DFT results

Task: estimate the PET-OMat-S (machine-learned potential) result for SnCdBe4S6 (space group P2/m, monoclinic) (remark: doubtful: it relaxed to a cell whose proportions differ from the given one's by over 8%).
Answer: heat of formation -0.43 eV/atom

Q: What does r²SCAN give for CoPSe (space group P21/c) (+2.4% biaxial strain in the (100) plane)?
A: The average in-plane stress (σxx + σyy)/2 (tensile > 0) is 7.710 GPa.

Q: What does r2SCAN+rVV10 give for TiTa2SnSe8 (space group P2/m)?
A: The D_calc is 6.815 g/cm3, the average nearest-neighbor distance ⟨dNN⟩ is 2.588 Å, the a is 8.860 Å, the cell length b is 3.591 Å, the lattice parameter c is 8.891 Å and the angle between the a and c axes of the conventional cell is 91.86 °.

Q: What does evGW0@r2SCAN give for ordered SnPbS0.5Se1.5 (space group P3m1, trigonal) (at 4.5 GPa)?
A: The theoretical minimum vertical band gap is 0.596 eV.

Task: estimate the MACE-MPA-0 (machine-learned potential) result for Al2Co (space group Fddd, orthorhombic) (remark: without LO-TO splitting).
Answer: maximum zone-center phonon frequency (no LO-TO splitting) 382 cm^-1

Task: estimate the MS-B86bl result for Mo3TiAs8 (space group Pm, monoclinic) (remark: doubtful: it includes the strain energy of another functional's geometry).
Answer: heat of formation -0.25 eV/atom

In experiments on unstrained GaAgS2 (I-42d), the band gap is 2.67 eV.
Q: What does mBEEF give for chalcopyrite GaAgS2 (space group I-42d, tetragonal) (+3.6% biaxial strain in the (100) plane)?
A: The theoretical minimum vertical band gap is 1.518 eV.

Task: estimate the TASK result for tetragonal TiCaO3 (remark: doubtful).
Answer: effective mass of electrons 0.86 m0

Task: estimate the HSE06 result for NbBiCa2O6 (space group C2/m, monoclinic) (-2% uniaxial strain along [010]).
Answer: V/N 13.7 A^3/atom

Q: What does r²SCAN give for Co2Rh3 (space group R-3m, rhombohedral)?
A: The net spin moment is 0.98 Bohr magnetons per atom.

Q: What does SevenNet-0 (machine-learned potential) give for ordered Mg0.5Zn1.5La (space group P4/mmm, tetragonal)?
A: The K0 is 40 GPa.

Task: estimate the PBEsol result for CrN (space group I4/mmm, tetragonal) (-3% uniaxial strain along [100], other dimensions held).
Answer: net spin moment 0.00 Bohr magnetons per atom

Q: What does LDA give for Ba2ZrSnO6 (space group P4/mmm)?
A: The directionally averaged hole effective mass (harmonic mean) is 1.222 m0.

Q: What does SevenNet-0 (machine-learned potential) give for CoV2Si2 (space group P4/mbm)?
A: The arithmetic mean of the Voigt and Reuss shear moduli is 63.64 GPa, the VRH Young's modulus is 171.7 GPa, the elastic stiffness constant C11 is 317.8 GPa, the elastic stiffness constant C12 is 183.9 GPa, the elastic stiffness constant C13 is 173.1 GPa and the elastic stiffness constant C33 is 171.4 GPa.

Task: estimate the SevenNet-l3i5+D3(BJ) (machine-learned potential) result for Be2Cd5Se2Te5 (space group R3m, rhombohedral).
Answer: V/N 29.2 A^3/atom

Q: What does PET-OMat-S (machine-learned potential) give for GaB4As3PSb (space group P1, triclinic) (at 6 GPa)?
A: The V/N is 15.2 A^3/atom.

Task: estimate the PBEsol result for Ge4SnO5 (space group I4).
Answer: directionally averaged hole effective mass (harmonic mean) 1.444 m0

Q: What does r²SCAN give for Zn5Au2Y (space group Immm, orthorhombic)?
A: The a is 3.722 Å, the cell length b is 7.474 Å, the lattice parameter c is 10.14 Å, the D_calc is 9.532 g/cm3, the average nearest-neighbor distance ⟨dNN⟩ is 2.637 Å and the shortest Au–X distance (X in the first shell) is 2.566 Å.

Q: What does r²SCAN give for Cu2Ni3Ru (space group P3m1, trigonal)?
A: The net spin moment is 0.37 Bohr magnetons per atom.

Q: What does HSE06 give for Fe6BP2 (space group P-62m, hexagonal) (spins ferromagnetic)?
A: The net spin moment is 1.65 Bohr magnetons per atom.

Task: estimate the LDA result for Sn3Pd (space group Cmce, orthorhombic).
Answer: density of states N(E) averaged over approximately EF ± 0.4 eV 0.379 states/eV per atom

Task: estimate the HSE06+D3(BJ) result for C6H6INO (space group P21, monoclinic).
Answer: K0 12 GPa

Task: estimate the HSE06 result for NbLa3O7 (space group Cmcm, orthorhombic).
Answer: theoretical minimum vertical band gap 4.464 eV and directionally averaged hole effective mass (harmonic mean) 1.970 m0

Q: What does HSE06 give for SrTiB4 (space group P6/mmm)?
A: The density of states N(E) averaged over approximately EF ± 0.2 eV is 0.245 states/eV per atom.

Task: estimate the LDA result for MgGeAs2 (space group I-42d, tetragonal).
Answer: effective mass of electrons 0.06 m0

Experiment gives Kr (solid, Fm-3m) a band gap of 11.6 eV (single crystal).
Q: What does r2SCAN+D4 give for Kr (space group Fm-3m, cubic)?
A: The theoretical minimum vertical band gap is 8.043 eV.

Task: estimate the PBEsol result for ordered Ta0.75Nb0.25FeCoGa (space group P-43m, cubic) (-3% biaxial strain in the (111) plane).
Answer: a 5.797 Å, D_calc 11.73 g/cm3, average nearest-neighbor distance ⟨dNN⟩ 2.473 Å, shortest Ga–X distance (X in the first shell) 2.469 Å, first-shell Ga bond distance (max.) 2.630 Å and strain along the (111) plane normal 2.678 %

Q: What does PBEsol give for Au2Cu3Pd3 (space group Cmmm, orthorhombic) (-1% biaxial strain in the (001) plane)?
A: The V/N is 13.9 A^3/atom.

Experimentally, RuO2 (P42/mnm) has a volume of 10.45 Å³/atom (diffraction).
Q: What does r²SCAN give for rutile-type RuO2?
A: The V/N is 10.4 A^3/atom.

Task: estimate the r²SCAN result for Al2NbZr3C2 (space group P-3m1, trigonal) (P-3m1 order with 17% unlike pairs).
Answer: V/N 16.6 A^3/atom

Q: What does PBEsol give for MnSrP2 (space group I4/mmm, tetragonal) (at 1.5 GPa)?
A: The D_calc is 4.669 g/cm3, the average nearest-neighbor distance ⟨dNN⟩ is 2.547 Å and the mean distance between the P site and its first-shell neighbors is 2.636 Å.

Q: What does r²SCAN give for ordered InAs0.125P0.375Sb0.5 (space group C2, monoclinic)?
A: The D_calc is 5.361 g/cm3, the average nearest-neighbor distance ⟨dNN⟩ is 2.642 Å, the a is 8.853 Å, the cell length b is 12.43 Å, the lattice parameter c is 8.858 Å and the angle between the a and c axes of the conventional cell is 90.00 °.